DFT results

According to DFT (PBEsol), Au₂MnF₆ (C2/m) has an average of the 6 shortest interatomic distances from the Au site of 2.585 Å. According to rMS-RPBEl, Ge₃C₄ (C2/m) has a theoretical electronic band gap of 0.92 eV. At the r2SCAN+rVV10 level, Co₂RuAl₄ (R3m) shows a spin polarisation in the vicinity of the Fermi level of -13.35 % and a maximum site-projected spin moment of 1.807 Bohr magnetons. At the HSE06+D3 level, W3S2Se4 (P3m1) (+0.5% uniaxial strain along [11-20]) shows an electron effective mass of 0.36 m_e. At the r2SCAN meta-GGA level, VRu7 (P-6m2) shows a bulk modulus K of 320 GPa. According to r2SCAN meta-GGA, ScGa₂ (Cmcm) has an average volume per atom of 18.4 A^3/atom. As measured, ScGa2 (Imma) has a volume of 18.06 Å³/atom (diffraction). According to BEEF-vdW, Ti2Ir5Mn (Amm2) has a mean density of states in a window of roughly ±0.2 eV centred on E_F of 0.816 states/eV per atom, a spin polarisation in the vicinity of the Fermi level of -5.11 % and a maximum site-projected spin moment of 2.951 Bohr magnetons. At the optB88-vdW level, TiMoCN (P4/mmm) (on the lattice of TiZrCN) shows a wavenumber of the lowest-lying optical phonon at the Brillouin zone centre (negative if imaginary) of 103.9 1/cm.